Simulation summary

Compound & Space group & Case & measured & Method & Remark & Theoretical E_gap [eV] \\
\hline
ZnS & P4₂/mnm, No. 136 & - & ZnS (phase not stated): band gap = 3.7 eV (298 K) & HSE06 hybrid DFT & - & 3.52 \\
InAl₃Sb₂As₂ & Cm, No. 8 & ε_biax = -1.6% in the (010) plane & - & HSE06 hybrid DFT & - & 0.70 \\
SrRuIrS₆ & P312, No. 149 & - & - & MGGAC & - & 0.00 \\
SnO₂ & Ibam, No. 72 & at 6 gigapascals & SnO2 (P42/mnm) at ambient pressure: band gap = 3.6 eV (bulk) & HSE06+D3 & - & 2.40 \\
Mn₃Ga₂Al & Cmmm, No. 65 & [010], [001] shear strain component = +1.5% & - & PBEsol+DMFT & - & 0.00 \\
Ta₂NbC₃ & Immm, No. 71 & - & - & DFT (PBEsol) & - & 0.00 \\
Zr₃NbSi₂C₂ & P3m1, No. 156 & - & - & HSEsol & - & 0.00 \\
Ag7P & Fm-3m & - & - & HSE06 hybrid DFT & - & 0.00 \\
MgCd₂Te₃ & Cmc2₁, No. 36 & -1.5% strain applied along the [001] axis & - & HSE06 hybrid DFT & - & 2.16 \\
zircon LuVO₄ & - & +1.2% strain applied along the [001] axis & unstrained LuVO4 (I41/amd): band gap = 3.87 eV (luminescence excitation spectra) & r2SCAN meta-GGA & - & 3.29 \\
AgZn2AlS2O2 & Fmm2 & - & - & PBE0 & - & 1.93 \\
ZrTaFeAl₃ & R3m, No. 160 & - & - & HSE06 hybrid DFT & - & 0.00 \\
BaPdO₃ & P6₃mc, No. 186 & uniaxial ε_[11-20] = +2.4%, ε⊥ = 0 & - & LMBJ & - & 2.86 \\
MgZn₃Ge₂O₈ & Cm, No. 8 & - & - & HSE06 hybrid DFT & - & 3.62 \\
TaWTi₂C₄ & P3m1, No. 156 & same cell size and shape as TaWMo₂C₄ & - & AM05 & - & 0.00 \\
Hf₂Si₃C₄Ge & R3m, No. 160 & at 6 gigapascals & - & SCAN & - & 0.00 \\
SiH₃I & Pmn2₁, No. 31 & at 3 gigapascals & - & HSE06+D3 & - & 3.68 \\
NO2 & Im-3 & - & - & DD-RSH-CAM & - & 7.95 \\
V₂AlC MAX phase & - & +1.5% strain applied along the [1-100] axis & unstrained V2AlC (MAX phase, P63/mmc): band gap = 0 eV (a metal, no gap) & PBEsol+DMFT & - & 0.00 \\
BaCoO₂ & Cmcm, No. 63 & - & - & HSE06 hybrid DFT & - & 2.28 \\
KIn₂Cu₃P₂ & R-3m, No. 166 & same cell size and shape as KNa₂Cu₃P₂ & - & DFT (PBEsol) & - & 0.00 \\
monoclinic GaTe & C2/m & - & band gap = 1.65 eV (room-temperature photoluminescence peak) & HSE06+D3(BJ) & - & 1.68 \\
Cs₂RbBi₃Te₂SSe₃ & P1, No. 1 & - & - & HSE06 hybrid DFT & - & 1.59 \\
Mo₅Ru₃ & Cmmm, No. 65 & same cell size and shape as Ta₅Ru₃ & - & HSE06 hybrid DFT & - & 0.00 \\
MgAl₂Se₄ & I-42m, No. 121 & ε_biax = +3% in the (001) plane & - & r2SCAN+D3(BJ) & - & 2.61 \\
Cu₃AuN & Pm-3m, No. 221 & - & - & HSE06 hybrid DFT & - & 0.00 \\
HgSb2S4 & C2/m & - & - & GW (G₀W₀@r2SCAN) & - & 1.82 \\
La₂GaAl₂Ge & Amm2, No. 38 & - & - & DFT-LDA & - & 0.00 \\
GeSi₂ & P-3m1, No. 164 & ε_biax = +1% in the (0001) plane & - & GLLB-SC & - & 0.91 \\
half-Heusler TaPtGa & - & +1% strain applied along the [110] axis & - & HSE06 hybrid DFT & - & 1.59 \\
Sb4Se4BrCl3 & P3m1 & - & - & rVV10 & - & 0.75 \\
RuGa₂ & Fddd, No. 70 & ε_biax = +2% in the (100) plane & unstrained RuGa2 (Fddd): optical gap = 0.85 eV (300 K, direct) & r2SCAN-L & doubtful: the gap is so narrow that the bands may be crossed or inverted & 0.03 \\